DFT results

MgGd2Ge2 in P4/mbm
functional: PBE+U
maximum atom-resolved spin moment: 6.940 μB

Cs2Mn2Sb2O7 in Imm2
functional: PBE+U
maximum atom-resolved spin moment: 3.930 μB

MnBi2Te4, sheet, +3% biaxial strain in its plane
functional: SCAN
maximum atom-resolved spin moment: 4.403 μB

barium monoferrite (BaFe2S4) in I4/m, -1% uniaxial strain along [100]
functional: DFT-LDA
maximum atom-resolved spin moment: 2.536 μB

NiCrO4 in Cmcm, under uniaxial strain of -1% in the [100] direction
functional: DFT (PBEsol)
maximum atom-resolved spin moment: 1.389 μB
E_strain: 0.636 meV atom⁻¹
uniaxial stress (tension positive): -1.801 GPa

W3Co3C in Fd-3m
functional: DFT (PBE)
maximum atom-resolved spin moment: 1.060 μB

Li2Eu2Fe15 in R-3m
functional: PBE+U
maximum atom-resolved spin moment: 6.730 μB

Cu2FeF5 in C2/c
functional: r2SCAN meta-GGA
maximum atom-resolved spin moment: 3.810 μB

Cr2AlNbS6 in R3
functional: HSE06 hybrid DFT
maximum atom-resolved spin moment: 2.896 μB

Sr2NiTeO6 in I4/m, under uniaxial strain of -1% in the [001] direction
functional: r2SCAN meta-GGA
remark: not the ground state
maximum atom-resolved spin moment: 1.668 μB

CrOI, sheet
functional: DFT (PBEsol)
remark: not the ground state
maximum atom-resolved spin moment: 2.382 μB

Ti9MnO20 in C2/m
functional: PBE+U
maximum atom-resolved spin moment: 3.080 μB

CdMnSSe in Cm, +2.4% shear strain between [010] and [001]
functional: WC
maximum atom-resolved spin moment: 4.000 μB

NiClI, free-standing 2D crystal
functional: DFT (PBEsol)
maximum atom-resolved spin moment: 1.263 μB

CeCu2SiGe in I4mm, biaxially strained by +1.6% in the (100) plane, cell otherwise fixed
functional: DFT (PBEsol)
maximum atom-resolved spin moment: 0.372 μB
direction-averaged in-plane stress σ_ip (positive for tension): 4.198 GPa

BaCo2Bi2O in P4/mmm
functional: HSEsol
maximum atom-resolved spin moment: 2.161 μB

Mn2PCl in R-3m, external pressure of 6 GPa
functional: PBE+U
maximum atom-resolved spin moment: 4.243 μB

LuAgNi6O8 in R-3
functional: r2SCAN meta-GGA
maximum atom-resolved spin moment: 0.100 μB

FeCoGe2 in P21, at the lattice parameters of FeCoSi2
functional: DFT (PBEsol)
maximum atom-resolved spin moment: 0.714 μB

Rb2Na4Ni2O5 in P42/mnm
functional: PBE+U
maximum atom-resolved spin moment: 1.580 μB

CrTaO4 in I41md, ferromagnetic (001) planes stacked antiferromagnetically
functional: DFT (PBEsol)
maximum atom-resolved spin moment: 2.644 μB
ΔE vs. ferromagnetic start: 9.83 meV per Cr atom

LuFe2Co2Pb2 in Pnnm
functional: DFT (PBE)
maximum atom-resolved spin moment: 2.500 μB

Li3Fe3NiO8 in R-3m
functional: HSE06 hybrid DFT
maximum atom-resolved spin moment: 4.188 μB

Ag2CoP2O7 in C2/c
functional: r2SCAN meta-GGA
maximum atom-resolved spin moment: 2.710 μB

CaFeSi2O6 in C2/c
functional: DFT (PBEsol)
maximum atom-resolved spin moment: 3.588 μB

ordered VSn0.5Si0.5O4 in Imm2
functional: DFT (PBEsol)
maximum atom-resolved spin moment: 1.099 μB

Li5Cr2Fe5O12 in C2
functional: PBE+U
maximum atom-resolved spin moment: 4.280 μB

Ba4CrO6 in R-3c
functional: r2SCAN meta-GGA
maximum atom-resolved spin moment: 2.110 μB

KRuO4 in I41/a, biaxially strained by +1.5% in the (110) plane
functional: DFT (PBEsol)
maximum atom-resolved spin moment: 0.358 μB
direction-averaged in-plane stress σ_ip (positive for tension): 0.607 GPa
observed: unstrained KRuO4 (I41/a): ordered moment = 0.57 μB (for Ru, 3.5 K, neutron powder diffraction)

Li4ScMn3O8 in C2/m
functional: PBE+U
maximum atom-resolved spin moment: 3.840 μB

NiMn2SnO6 in R3, +3% biaxial strain in the (0001) plane, other dimensions held
functional: MS2
maximum atom-resolved spin moment: 4.139 μB

Ni2Cu2N in P4/mmm
functional: r2SCAN meta-GGA
maximum atom-resolved spin moment: 0.562 μB